Formula	Symmetry	Theory	Cell volume per atom [Å³/atom]	experiment
Fe(TeO3)F	P21/c	r2SCAN+U	13.5	volume 13.11 Å³/atom (293 K, diffraction)
Sc5GeTe4	I4/m	r2SCAN	24.7	-